DFT results

DFT (PBEsol) predicts that TeMoO6 (P4/mmm) (remark: doubtful) has an enthalpy of formation of -1.37 eV per atom.
CHGNet 0.3.0 (machine-learned potential) gives alpha-diplatinum silicide (remark: doubtful) a V/N of 15.8 Å^3/atom. As measured, it has a volume of 15.49 Å³/atom (diffraction).
DFT (PBEsol) predicts that Mn2FeTe3 (R-3c) (+1.5% biaxial strain in the (0001) plane) has a maximum local spin moment of 3.135 μ_B and an average in-plane stress (tensile positive) of 1.548 GPa.
WC gives IrMn3N (No. 115) a N(E) within ~0.4 eV of E_F of 0.668 states/eV per atom and a maximum local spin moment of 2.502 μ_B.
DFT (PBEsol) predicts that CoMnF4 (No. 65) (+1.6% uniaxial strain along [100]) has a total magnetic moment per atom of 0.33 Bohr magnetons per atom.
HSE06@PBE predicts that SnSiO4 (No. 4) (+1% biaxial strain in the (001) plane) has a calculated minimum direct band gap of 4.992 eV.
DFT (PBEsol) gives In2Co3S2 (No. 166) a V/N of 15.1 Å^3/atom. As measured, it has a volume of 15.93 Å³/atom (diffraction).
PW91 predicts that Al2PAs (P-4m2) (remark: doubtful) has an average electron effective mass of 0.33 m_0.
DFT (PBE) gives NaCuO2 (sodium cuprate(III)) (No. 36) a total energy with respect to the Cmcm structure of 43.36 meV/atom.
DFT (PBE) predicts that Ni3Pd (No. 166) (spins alternating (11-20) planes) has a volumetric mass density of 9.655 g/cm^3 and a mean NN distance of 2.514 Å.
SevenNet-0+D3(BJ) (machine-learned potential) gives HfSnPtSe6 (P3m1) an enthalpy of formation of -0.72 eV per atom.
PET-OMAD-S (machine-learned potential) gives ZrHfC2 (No. 166) a V/N of 12.5 Å^3/atom.